Simulation summary

HSE06 gives Li3WO3F3 (R3, rhombohedral) a volume of 10 Å³ per atom.
PET-OMAD-S+D3(BJ) (machine-learned potential) gives Al8PAs5Sb2 (R3m) a volume of 23 Å³ per atom.
SevenNet-l3i5 (machine-learned potential) gives Cs3Ta2NbO9 (cesium tantalum niobium oxide) (Cmmm, orthorhombic) a volume of 14 Å³ per atom.
SevenNet-0 (machine-learned potential) predicts that LuWN3 (lutetium tungsten nitride) (R3c, rhombohedral) has a volume of 12 Å³ per atom.
HSE06 gives Rb4Na2PAs (P-6m2, hexagonal) a volume of 35 Å³ per atom.
HSE12s gives the V-Cr-W compound V3Cr2W7 (Immm, orthorhombic) (biaxially strained by +2.4% in the (100) plane) a volume of 15 Å³ per atom.
HSE12 gives the Zr-In-Al compound Zr4InAl (P-6m2, hexagonal) a volume of 21 Å³ per atom.
optPBE-vdW gives Ta3PtB4 (Pmmm) a volume of 11 Å³ per atom.
BEEF-vdW predicts that the Ni-Pt-Al compound Ni3PtAl8 (Pm-3m, cubic) has a volume of 16 Å³ per atom.
vdW-DF2 gives MgCd2SeSTe (Cm, monoclinic) (biaxially strained by +1% in the (001) plane) a volume of 32 Å³ per atom.
PBEsol predicts that HZO (Pmmn, orthorhombic) (superlattice, 2/2 stacking) has a volume of 11 Å³ per atom.
AM05 gives K2Ag2SeTe (P-6m2, hexagonal) a volume of 29 Å³ per atom.
r2SCAN+SOC predicts that rubidium tellurite (P321, trigonal) (biaxially strained by +0.75% in the (0001) plane) has a volume of 23 Å³ per atom. In experiments on unstrained Rb2TeO3 (C2/m), the volume is 22.73 Å³/atom (diffraction).
HSE06 predicts that the Ni-Au-Sn compound Ni2AuSn2 (P3m1, trigonal) (under 12 GPa pressure) has a volume of 16 Å³ per atom.
r²SCAN gives Ag4SeS3 (Pm) a volume of 20 Å³ per atom.
r²SCAN gives HgTlBiSnBr4 (Cm) a volume of 37 Å³ per atom.